Simulation summary

With r2SCAN+U, we obtain for Li16Mn7WTe8O48 [P1] a mean atomic volume of 9.6 Å³/atom.

With the study of adsorption in HSE06 (starting from r2SCAN+rVV10's structures), we obtain for the (011) surface of SrGa2Te2Se2 [Cccm] an E_ad of O using HSE06 of 1.38 eV, an E_ad of S using HSE06 of 0.06 eV and a ΔΔE_ads(O − S) from HSE06 hybrid DFT of 1.33 eV.

Calculations on kappa-phase Hf9W4B with r²SCAN yield a density of 14.52 g/cm3, a formation energy with respect to competing phases of 10 meV/atom, an atomisation energy per atom of 7.03 eV/atom and a D(E_F) of 0.53 per eV per atom.

With r²SCAN, we obtain for rock-salt YS [Fm-3m] a shear modulus of 49 GPa and an E of 126 GPa. In the lab, it shows a shear modulus of 48.9 GPa (from the elastic constants, on a single crystal) and a Young's modulus of 125.5 GPa (single crystal, isotropic average of ultrasonic single-crystal elastic constants).

With r²SCAN, we obtain for HfCoSn [P-62m] a net magnetization of 0.00 Bohr magnetons per atom.

Calculations on LiGa(CO3)2 [R-3] with HSE06 yield a calculated energy gap of 5.88 eV.

With r²SCAN, we obtain for HfAs [Cmcm] a net magnetization of 0.00 Bohr magnetons per atom.

With r²SCAN, we obtain for Y8Sc23VO48 [P2] a shear modulus of 79 GPa and an E of 207 GPa.

Calculations on Sr16Co7CrNb8O48 [C2/m] with r2SCAN+U yield a density of 5.92 g/cm3 and a formation energy with respect to competing phases of 0 meV/atom.

Calculations on the (0001) surface of Zr2Nb2C3 [R-3m] (sites: 2) with RPA, on RPBE's structures yield a CO adsorption energy (RPA) of -2.20 eV.

With HSE06, we obtain for Cu3VTe2Se2 [Cmm2] a calculated energy gap of 1.25 eV.

With r²SCAN, we obtain for HoGeSi [Cmcm] a shear modulus of 54 GPa and an E of 134 GPa.

With r²SCAN, we obtain for BaScO3 [Pm-3m] a calculated energy gap of 0.00 eV.

Calculations on the (001) surface of Ca3Pd2P3 [Cmcm] with RPA, on RPBE's structures yield a H adsorption energy (RPA) of -0.35 eV, a CO adsorption energy (RPA) of -1.35 eV and an E_ads(H) − E_ads(CO) (RPA) of 1.00 eV.

Calculations on Ga2AlAsTe3 [Cm] with r2SCAN+rVV10 yield a net magnetization of 0.00 Bohr magnetons per atom.

With r²SCAN, we obtain for the (110) surface of Li2In2GeSe6 [Cc] (remark: perhaps lowered by a distortion) an E_surf of 0.32 J/m^2.

Calculations on the (111) surface of SnTe5 [P2/m] with r2SCAN+rVV10 yield a workfunction of 4.80 eV.

Calculations on Ba3CrO6 [R-3] with GGA-PBEsol yield a mean atomic volume of 15.5 Å³/atom.

With HSE06, we obtain for CaBi2Te4 [R-3m] a mean atomic volume of 35.9 Å³/atom.

Calculations on the (01-1) surface of Au9Si2O8(NO3) [P1] with r²SCAN yield an E_surf of 0.20 J/m^2.

Calculations on NaInGeSe4 [P21/c] with r2SCAN+rVV10, without spin-orbit coupling, at 300 K yield a DOS effective mass of electrons m_de of 0.28 m₀ and a density of states effective mass of holes m_dh of 3.79 m₀.

With r²SCAN, we obtain for the (100) surface of alpha-VIr [Cmmm] an E_surf of 2.98 J/m^2.

Calculations on Ag7Cd16InGa8S32 [Cm] with r2SCANh yield a mean atomic volume of 23.6 Å³/atom.

With r²SCAN, we obtain for Sr2Mg(AsO4)2 [P21/c] a B_0 of 72 GPa.